Computed values

* GeSb2S4 in I-4m2: PET-MAD-S 1.6 (machine-learned potential) ΔEf -0.15 eV atom⁻¹
* Ba3SnO4, sheet: HSE06 hybrid DFT (remark: doubtful) electron affinity (EA) 2.47 eV
* NiSb2 in Pnnm, +2.4% biaxial strain in the (001) plane, other dimensions held: MACE-MPA-0 (machine-learned potential) strain energy 15.18 meV/atom, average of the two in-plane principal stresses (tension taken as positive) 4.378 GPa
* Sb in Pm-3m: DFT (PBEsol) density 7.033 g/cm3, average nearest-neighbor distance 3.063 Å, length of lattice vector a 3.063 Å, average of the 6 shortest interatomic distances from the Sb site 3.063 Å; vs measured: a = 3.16 Å (diffraction); Sb (hexagonal, R-3m): density 6.684 g/cm³ (298 K)
* half-Heusler ScPtSb: DFT (PBE) hole eff. mass (directional harmonic avg.) 0.205 m_e, GH 53.44 GPa, E_VRH 138.4 GPa, C11 169.9 GPa, C12 83.65 GPa
* ordered Hg0.5Zn0.5Te in P3m1, +1.5% uniaxial strain along [0001]: SCAN calculated bandgap energy 0.00 eV
* Mn3SnC in Pm-3m, +2% biaxial strain in the (001) plane: LAK density of states N(E) averaged over approximately EF ± 0.2 eV 0.531 states/eV per atom, spin polarization ratio near the Fermi energy -49.94 %, largest single-site spin moment (m_max) 3.164 μ_B; vs measured: unstrained Mn3SnC (cubic antiperovskite, Pm-3m): ordered moment 2.4 μB (powder, for Mn, neutron diffraction)
* ordered LiTa0.5Nb0.5O3 in R3, +3% biaxial strain in the (0001) plane, other dimensions held: DFT (PBE) average nearest-neighbor distance 1.989 Å, shortest center-to-vertex distance in the Nb coordination polyhedron 1.914 Å, largest Nb–ligand distance in the first coordination shell 2.163 Å
* Pt4GeSi3 in P21: WC density of states N(E) averaged over approximately EF ± 0.4 eV 0.274 states/eV per atom
* CrAsS4, 2D slab, +2.25% biaxial strain in its plane: DFT (PBE) (remark: not the ground state) largest single-site spin moment (m_max) 3.171 μ_B
* Sr2NbWO6 in P4/m: r²SCAN+rVV10 density of states N(E) averaged over approximately EF ± 0.2 eV 0.242 states/eV per atom
* Pb2Zr2N3F3 in Pmmm, at 15 GPa: DFT-LDA average volume per atom 13.1 Å^3/atom